1. AlGa2InO6 (R-3): DFT-HSE06 cell volume per atom 10 Å³/atom
2. AlFe9Ga2 (Immm): PET-OMat-S (machine-learned potential) cell volume per atom 12 Å³/atom
3. CoFe4NiPd2 (I4/mmm): MACE-MPA-0 (machine-learned potential) cell volume per atom 13 Å³/atom
4. Ga2Pd4ScZn (Immm): DFT-PBEsol cell volume per atom 15 Å³/atom
5. HfTi2Sb (Cmcm): DFT-r2SCAN cell volume per atom 19 Å³/atom
6. AlCuNi6 (C2/m): DFT-r2SCAN cell volume per atom 11 Å³/atom
7. half-Heusler AsIrZr: SevenNet-l3i5 (machine-learned potential) cell volume per atom 20 Å³/atom
8. Ag2S2SeTeY2 (P1): MACE-MPA-0+D3(BJ) (machine-learned potential) cell volume per atom 23 Å³/atom
9. Al2C3Nb2 (C2/m): DFT-PBEsol cell volume per atom 12 Å³/atom
10. PdAu8 (I4/mmm): DFT-PBEsol cell volume per atom 17 Å³/atom
11. Ag2S6SeV3 (P-62m): DFT-r2SCAN cell volume per atom 17 Å³/atom
12. AgCdPd12Pt2 (I4/mmm): DFT-PBEsol cell volume per atom 15 Å³/atom
13. tantalum dioxide (P21/c): DFT-r2SCAN cell volume per atom 12 Å³/atom; vs observed: TaO2 (I41/a): volume 11.31 Å³/atom (diffraction)
14. AlBe2GaN6Si2 (P1): DFT (LDA) cell volume per atom 9 Å³/atom
15. cobalt phosphosulfide (P21/c): r2SCAN+rVV10 cell volume per atom 13 Å³/atom
16. BeAg2SnS4 (I-42m): DFT-r2SCAN cell volume per atom 21 Å³/atom
17. Nb12Ta2Ti (I4/m): DFT-PBEsol cell volume per atom 17 Å³/atom
18. AgMn2Pd6 (C2/m): DFT-r2SCAN (remark: not the ground state) cell volume per atom 15 Å³/atom
19. Au2Cu (Pnma): WC cell volume per atom 15 Å³/atom
20. Mg4Sn3 (Immm): DFT-PBEsol cell volume per atom 23 Å³/atom
21. PbI2 (Cmc21): r2SCAN+rVV10 cell volume per atom 42 Å³/atom; vs observed: PbI2 (R-3m): volume 41.84 Å³/atom (diffraction)
22. NNi8 (Fm-3m): MACE-MPA-0 (machine-learned potential) cell volume per atom 10 Å³/atom
23. UIr2Ge2 (P4/nmm): DFT (LDA) (remark: not the ground state; doubtful) cell volume per atom 17 Å³/atom
24. ferric selenide (R-3c): DFT-r2SCAN cell volume per atom 16 Å³/atom
25. Cu2HfSe3 (C2/m): DFT-r2SCAN cell volume per atom 21 Å³/atom
26. Ru2PtAg (R3m): PET-OMAD-S (machine-learned potential) cell volume per atom 15 Å³/atom
27. CuMnPt3 (Cmcm): SevenNet-0 (machine-learned potential) (remark: not the ground state) cell volume per atom 15 Å³/atom
28. Fe6SiGe2 (P-62m): WC cell volume per atom 12 Å³/atom
29. Ga2NTa3 (P4132): DFT-PBEsol cell volume per atom 14 Å³/atom
30. Al2CuNi2Ti (Amm2): DFT-r2SCAN cell volume per atom 13 Å³/atom
31. CsFI2 (P4/mmm): PET-MAD-S 1.6 (machine-learned potential) cell volume per atom 39 Å³/atom
32. In2Ni6SbSn3 (Pmm2): vdW-DF2 cell volume per atom 20 Å³/atom